Task: estimate the DFT (PBEsol) result for 4H-silicon carbide in P63mc (initial space group P63mc, form 1).
Answer: lowest optical phonon frequency at Γ (imaginary shown as negative) 188.6 cm-1, average high-frequency dielectric constant 7.209, long-wavelength refractive index n∞ averaged over polarisation directions 2.685 and double refraction (ne − no) 0.059
As measured, it has an electronic permittivity of 6.78 (4-layer polytype, along c, fit to measured refractive indices) and a refractive index of 2.6 (4H, 300 K, approximate, below the gap and above infrared absorption bands). As measured, SiC (4-layer polytype, P63mc) has a size of the birefringence of 0.0543 (doped, at 584 nm, interference fringes in a prism).